ScFe2 (Fd-3m): theory against experiment

### Volume
| source | value | notes |
|---|---|---|
| lab | 14.53 Å³/atom | diffraction |
| MACE-MPA-0 (machine-learned potential) | 14.3 Å³/atom | calculated |
| r2SCAN | 14.54 Å³/atom | calculated |
| SevenNet-l3i5 (machine-learned potential) | 14.11 Å³/atom | calculated |
| PBEsol | 13.34 Å³/atom | calculated |
| PET-OMat-S (machine-learned potential) | 14.02 Å³/atom | calculated |
| PBE | 14.01 Å³/atom | calculated |
| SevenNet-0 (machine-learned potential) | 14.04 Å³/atom | calculated |

### Lattice constant a
| source | value | notes |
|---|---|---|
| lab | 7.039 Å | diffraction |
| PBE | 6.972 Å | calculated |
| PBEsol | 6.841 Å | calculated |